According to PBEsol, Pb2CdSnTe4 (R3m) (-0.5% uniaxial strain along [0001]) has a ΔE vs. the undeformed cell of 0.102 meV atom⁻¹ and a uniaxial normal stress (compression negative) of -0.191 GPa.
At the r²SCAN+D3(BJ) level, monoclinic Al2STe2 (C2/m) shows a mass per unit volume of 3.761 g/cm3, an average nearest-neighbor distance of 2.371 Å, an a-axis lattice constant of 15.20 Å, a b lattice parameter of 4.053 Å, a c-axis lattice parameter of 11.17 Å and a β (conventional cell) of 118.9 °.
At the HSE06 level, rhombohedral Ba6N6OTc2 (R-3) shows a theoretical band gap Eg of 0.00 eV.
At the HSE06 level, tetragonal Co3NiPd2Pt2 (I-4m2) (under biaxial strain of +1.5% in the (100) plane) (remark: doubtful: the cells may differ in a second way, such as a distortion that only some of them made, so their differences needn't come from the stated change) shows a density of electronic states g(E) within roughly 0.2 eV on either side of the Fermi level of 0.291 states/eV per atom.
According to HSE06+D3, triclinic C2H8Cl2N4Se2Zn (P-1) has a mean atomic volume of 14.5 Å3/atom.
According to HSE06, HfGeSi2O8 (Pm) has a theoretical band gap Eg of 3.71 eV.
According to SCAN, KAl2TaO6 (R-3) has a me* of 1.31 m_e.
At the LDA level, rhombohedral Ag3F7Zr (R3m) (remark: doubtful) shows a directionally averaged hole effective mass (harmonic mean) of 3.893 m_e.
According to HSE06, orthorhombic Pb4SSe4Sr (Immm) (under biaxial strain of -3% in the (100) plane) has a theoretical band gap Eg of 0.99 eV.
According to r2SCAN, Heusler Fe2MnSi (+3% biaxial strain in (001), no Poisson relaxation) (remark: doubtful: the run may have ended in a false, metastable or unconverged electronic or spin state) has a magnetization M of 1.49 μB/atom. When unstrained Fe2MnSi (L2_1, Fm-3m) is measured, the saturation moment per atom is 0.583 μB.
According to r2SCAN, Sn (R-3m) has a mean atomic volume of 27.2 Å3/atom. In the lab, Sn (I41/amd) shows a volume of 27.05 Å³/atom (diffraction).
According to PBEsol, tetragonal BeMnS2 (I-42d) (remark: doubtful: two programs disagree under PBEsol) has a me* of 2.48 m_e.